Cu4NbTi4W3 (P-1, #2), at a pressure of 10 GPa by HSE => V/N 14.1 Å³/atom
CoRh8 (I4/mmm, #139), at a pressure of 4 GPa by r²SCAN => V/N 13.3 Å³/atom
MgCu7S5Se3 (P3m1), +1% biaxial strain in the (0001) plane by GGA-PBEsol => V/N 18.7 Å³/atom
GeHf3O (Cmcm, #63), uniaxially strained by -2.4% along [100] by PET-OMAD-S (machine-learned potential) => V/N 15.6 Å³/atom
Ag2MgSSiTe3 (P1, #1) by r²SCAN => V/N 28.5 Å³/atom
LaMg2O6Ta (R-3, #148), uniaxially strained by +3% along [11-20] by N12 => V/N 12.7 Å³/atom
Co3Ni2Ti (Amm2, #38) by r²SCAN (remark: doubtful) => V/N 11.4 Å³/atom
AlAs2Ga3PSb (P1, #1) by GFN1-xTB (tight binding) => V/N 24.1 Å³/atom
VGe2 (I4/mmm) by PET-OMat-S (machine-learned potential) => V/N 14.9 Å³/atom
CaGeMg (P-62m, #189) by r2SCAN+D3(BJ) => V/N 22.6 Å³/atom
CrInPt2 (P4/mmm, #123), under biaxial strain of +2.4% in the (001) plane by MACE-MPA-0 (machine-learned potential) => V/N 16.7 Å³/atom
Ca3Mg (Cmcm, #63) by GGA-PBEsol => V/N 36.3 Å³/atom
Ag2Cl6Te (R-3, #148), R3-ordered, unlike-pair fraction 67% by rev-vdW-DF2 => V/N 25.4 Å³/atom
Cu2Ir4TiZr (P4/mmm, #123), at a pressure of 8 GPa by r²SCAN => V/N 14.0 Å³/atom
AgAsKLi (R3m, #160) by GGA-PBEsol => V/N 25.0 Å³/atom
Na2O (Fd-3m, #227), under biaxial strain of +1% in the (111) plane by PET-OMAD-S+D3(BJ) (machine-learned potential) => V/N 40.4 Å³/atom; vs observed: unstrained Na2O (Fm-3m): volume 14.25 Å³/atom (diffraction)
Ba2CaCu2Tl2O8 (I4/mmm), at 12 GPa by PET-MAD-S 1.6 (machine-learned potential) => V/N 13.3 Å³/atom; vs observed: Ba2CaCu2Tl2O8 (I4/mmm) at ambient pressure: volume 14.52 Å³/atom (diffraction)
Ge4In3O14Y (R-3m, #166) by r²SCAN => V/N 10.7 Å³/atom
Al3GaPd2Sc3 (P-6, #174) by TM => V/N 17.5 Å³/atom
GaIn7Se5Te3 (P3m1, #156), under biaxial strain of +1.5% in the (0001) plane by MACE-MPA-0+D3(BJ) (machine-learned potential) => V/N 32.0 Å³/atom
Fe2O9Sr3Ti (P4/mmm, #123) by PET-OMat-S (machine-learned potential) => V/N 12.0 Å³/atom
Ni3CuAl4 (P2/m) by r²SCAN => V/N 12.2 Å³/atom
Ba2CuO2Cl2 (I4/mmm) by MACE-MPA-0 (machine-learned potential) => V/N 21.7 Å³/atom
Ag2BaGeSSe3 (Cm, #8), uniaxially strained by -0.75% along [100] by r²SCAN => V/N 26.0 Å³/atom
zinc-blende GaN (F-43m, #216), uniaxially strained by -0.8% along [110] by GGA-PBEsol => V/N 11.3 Å³/atom; vs observed: unstrained GaN (P63mc): volume 11.52 Å³/atom (diffraction)
NiSi2ZnZr (I-4m2, #119) by AM05 => V/N 14.1 Å³/atom
Lu4Sc2IrO12 (P1) by r²SCAN => V/N 12.3 Å³/atom
zinc-blende MgTe by GGA-PBEsol => V/N 33.4 Å³/atom; vs observed: MgTe (P63mc): volume 33.00 Å³/atom (diffraction)
CuO6Pb2W (Fm-3m, #225) by GGA-PBEsol => V/N 12.5 Å³/atom
C3Si (Pmma, #51), under biaxial strain of +4.5% in the (001) plane by SevenNet-l3i5 (machine-learned potential) (remark: doubtful: it relaxed to a cell whose proportions differ from the given one's by over 8%) => V/N 8.4 Å³/atom
Ga4In3P3Sb4 (R3m, #160), at a pressure of 6 GPa by r²SCAN => V/N 25.3 Å³/atom
GdNSc2Zn (P4/mmm, #123), at a pressure of 5 GPa by MACE-MPA-0 (machine-learned potential) => V/N 17.8 Å³/atom